DFT results

We ran vdW-DF2 on KAg2SbS3 in P-1 and found that its lattice parameter along the a axis is 7.071 Å, its b lattice parameter is 9.855 Å, its unit-cell edge length c is 11.238 Å, its unit cell angle ∠(b, c) is 91.11 degrees, its β is 92.97 degrees and its unit cell angle ∠(a, b) is 90.17 degrees. In experiments on TlCuSe2 (I-42d), a = 5.844, c = 11.65 Å (chalcopyrite, L.T., 298 K). When TlCuSe2 in I-42d is calculated with revPBE, the lattice parameter along the a axis is 6.024 Å and the unit-cell edge length c is 12.148 Å. In the lab, AlO(OH) (Pmn21) shows a = 2.832, b = 4.224, c = 4.713 Å (diffraction, on the paper's own axes). When AlO(OH) in Pmn21 is calculated with revPBE+D3, the lattice parameter along the a axis is 2.842 Å, the b lattice parameter is 4.226 Å and the unit-cell edge length c is 4.727 Å. In experiments on ZrB2 (P6/mmm), a = 3.16, c = 3.53 Å (AlB2 type, approximate). We ran DFT-HSE06 on AlB2-type zirconium boride in P6/mmm and found that its lattice parameter along the a axis is 3.161 Å and its unit-cell edge length c is 3.518 Å.